First-principles data

When orthorhombic Ni9Fe2Mn (Cmmm, #65) is calculated with DFT-PBE, the cell volume per atom is 11.2 Å³ per atom.
We ran optB88-vdW on 1T-TiSe2 (P-3m1) and found that its formation energy per atom is -1.17 eV per atom.
When rhombohedral TaBiBa2O6 (-1% biaxial strain parallel to (0001)) is calculated with PET-MAD-S 1.6 (machine-learned potential), the E_strain is 2.258 meV per atom and the mean biaxial stress (tension positive) is -2.297 GPa.
In the lab, unstrained TiO2 (P42/mnm) shows a volume of 10.40 Å³/atom (diffraction). When cubic TiO2 (Fd-3m, #227) (-1.2% biaxial strain parallel to (001)) is calculated with PBE+U, the cell volume per atom is 25.5 Å³ per atom.